Sr₃As₄ (Fdd2), (010) surface plane, 8.9 Å film | rev-vdW-DF2 | E_vac − E_CBM: 2.77 eV
alpha-LiGaO2 (R-3m), (11-20) surface, 8.7 Å film | HSE06@PBE | E_vac − E_CBM: 2.80 eV
IrSbTe (Pca2₁), (100) surface plane, 16.0 Å film | DFT (r2SCAN) | E_vac − E_CBM: 4.57 eV
Ge3Sb6Se2STe9, sheet | DFT-PBEsol (remark: doubtful) | E_vac − E_CBM: 4.76 eV
CaCrO4 (I41/amd), (110) surface, 13.0 Å film | B3LYP (remark: doubtful) | E_vac − E_CBM: 4.90 eV
NaNO2 (Imm2), (010) surface, 10.8 Å film | DFT-PBEsol | E_vac − E_CBM: 4.19 eV
alpha-elemental tin, (001) surface plane, 10.0 Å film, hydrogen-capped | PBEsol+D3(BJ) | E_vac − E_CBM: 4.47 eV
Ga₂Al₂As₃Sb (R3m), (112̄0) surface plane, 10.4 Å film | DFT (LDA) | E_vac − E_CBM: 4.36 eV
zinc-blende magnesium selenide, (110) surface plane, 10.5 Å film | DFT-PBEsol | E_vac − E_CBM: 3.53 eV
CdI2-type hafnium(IV) selenide, sheet, 2 layers | HSE06@PBE | E_vac − E_CBM: 4.63 eV
LaTi₂TaO₈ (I4̄m2), (100) surface plane, 7.1 Å film | PW91 | E_vac − E_CBM: 3.79 eV
Mo₃Se₂STe₃, sheet | DFT-PBEsol (remark: doubtful) | E_vac − E_CBM: 3.96 eV
InGa₂As₃ (I4̄m2), (100) surface plane, 10.4 Å film | rVV10 | E_vac − E_CBM: 4.46 eV
Ge2Si (Pmn21), (100) surface, 4.0 Å film, hydrogen-capped | PW91 | E_vac − E_CBM: 2.89 eV
Ba2YNbO6 (Fm-3m), (110) surface, 6.0 Å film | DFT-PBE | E_vac − E_CBM: 2.72 eV
scandium sesquitelluride, sheet | revTPSS | E_vac − E_CBM: 4.79 eV
rock-salt calcium monoselenide (Fm3̄m), (110) surface plane, 6.3 Å film | revTPSS | E_vac − E_CBM: 2.56 eV; vs experiment: CaSe (Fm-3m): electron affinity 2.32 eV (temperature dependence of conductivity and thermionic emission)
GeSiP₂ (Cm), sheet, 2 layers | PBE+D3(BJ) | E_vac − E_CBM: 4.09 eV
chromium thiobromide (Pmmn), sheet, 1 layer | hybrid DFT (HSE06) | E_vac − E_CBM: 5.13 eV
beta-trisilicon tetranitride (P6₃/m), (0001) surface plane, 7.3 Å film | LAK | E_vac − E_CBM: 3.60 eV; vs experiment: Si3N4 (amorphous): electron affinity 2.1 eV
hafnium(IV) oxide (P4₂/nmc), (100) surface plane, 10.8 Å film | rev-vdW-DF2 | E_vac − E_CBM: 2.42 eV; vs experiment: HfO2 (phase not stated): electron affinity 2.7 eV
dicesium oxide (R3̄m), (112̄0) surface plane, 10.7 Å film | DFT-PBE | E_vac − E_CBM: 1.55 eV; vs experiment: Cs2O (R-3m): electron affinity 0.6 eV (n-type)
wurtzite cadmium(II) selenide, (112̄0) surface plane, 8.6 Å film | DFT-PBEsol | E_vac − E_CBM: 4.28 eV; vs experiment: CdSe (P63mc): electron affinity 4.87 eV (photoemission ionisation energy minus band gap)
In₂GaP₂As (Imm2), (100) surface plane, 8.2 Å film | PBE0@PBE | E_vac − E_CBM: 3.33 eV
rock-salt lead monoselenide, (110) surface plane, 15.4 Å film | DFT-PBEsol | E_vac − E_CBM: 4.43 eV; vs experiment: PbSe (Fm-3m): electron affinity 4.2 eV
CsRbH₂ (R3̄m), (112̄0) surface plane, 10.7 Å film | PBE+D4 | E_vac − E_CBM: 0.95 eV
Pb₅S₄Se (C2/m), (100) surface plane, 12.3 Å film | HSE06@PBE | E_vac − E_CBM: 3.67 eV
hafnium zirconate (P2₁/c), (001) surface plane, 8.1 Å film | DFT-PBE | E_vac − E_CBM: 2.97 eV
CdScInO₄ (R3m), (112̄0) surface plane, 7.0 Å film | HSE06+D3(BJ) | E_vac − E_CBM: 3.67 eV
Bi3SbTe6, sheet | HSE06@PBE | E_vac − E_CBM: 4.28 eV
SnPtS2Se2 (C2/m), sheet, 3 layers | PBE+D3(BJ) | E_vac − E_CBM: 4.88 eV
TaPO5, (100) film, about 10 Å thick (on the ordered crystal's own axes), with S for the outermost O | DFT-PBE | E_vac − E_CBM: 4.76 eV